r²SCAN gives MgFeGaTe₄ (Pm, no. 6) a maximum atomic magnetic moment μ_max of 3.48 μ_B, a spontaneous magnetization of 0.00 T and an energy change from FM to the most stable non-FM ordering of -210 meV per magnetic atom. r²SCAN gives Cs₂AgCuCl₅ (P4/mmm, no. 123) a ΔHf of -1.44 eV/atom. r2SCAN+rVV10 predicts that ZnZr₂N₂Cl₄ (R3̄m, no. 166) has a V/N of 18.6 Å³/atom. PBEsol predicts that NaZnN (F-43m) has a ΔHf of 0.22 eV/atom. r²SCAN gives KAgO (Cmcm, no. 63) a ΔHf of -0.82 eV/atom. HSE06 gives magnesium boron nitride (Mg₃BN₃) (R3̄c, no. 167) a calculated lowest direct bandgap of 2.55 eV. r²SCAN predicts that RbNaCrO₄ (I4̄, no. 82) has a magnetic moment per atom of 0.00 μB/atom. HSE06+D3 gives YMg₂Se₂I₃ (C2/m, no. 12) a V/N of 28.4 Å³/atom. Experiment gives BeO (P63mc) an electronic permittivity of 3 (optical dielectric constant). r²SCAN gives beryllium oxide (BeO) (P4₂/mnm, no. 136) an ion-clamped dielectric constant (r²SCAN) of 2.88. In experiments on PbF2 (CaF2 type, Fm-3m), the band gap is 5.0 eV (approximate). r²SCAN predicts that lead fluoride (PbF₂) (P4/nmm, no. 129) has a calculated energy gap of 4.48 eV. r2SCAN+D4 predicts that AuOBr (Cmme, no. 67) has a magnetic moment per atom of 0.00 μB/atom. r²SCAN gives Sr₄Ni₂V₂O₁₁ (R32, no. 155) a ΔHf of -2.66 eV/atom. r²SCAN gives Co3SiH (I4/mcm) a ρ of 7.85 g/cc, a formation energy ΔEcp relative to the most competing phases of 45 meV/atom, a cohesive energy of the solid of 4.38 eV/atom and an electronic DOS g(EF) of 0.31 per eV per atom. When Pb(IO3)2 (phase not stated) is measured, the density is 6.5 g/cm³. PBE gives lead iodate (Pb(IO₃)₂) (Aea2, no. 41) a ρ of 6.02 g/cc, a formation energy ΔEcp relative to the most competing phases of 6 meV/atom and a cohesive energy of the solid of 3.24 eV/atom. As measured, Rb2TeBr6 (Fm-3m) has an optical gap of 2.19 eV (optical). HSEsol predicts that cubic rubidium hexabromotellurate has a calculated lowest direct bandgap of 2.80 eV, a calculated fundamental gap including spin–orbit effects of 2.37 eV, a ρ of 4.20 g/cc and a formation energy ΔEcp relative to the most competing phases of -64 meV/atom. r²SCAN gives Ni2AlSi (Fm-3m) a ρ of 6.42 g/cc, a formation energy ΔEcp relative to the most competing phases of 37 meV/atom, a cohesive energy of the solid of 4.93 eV/atom and an electronic DOS g(EF) of 0.28 per eV per atom.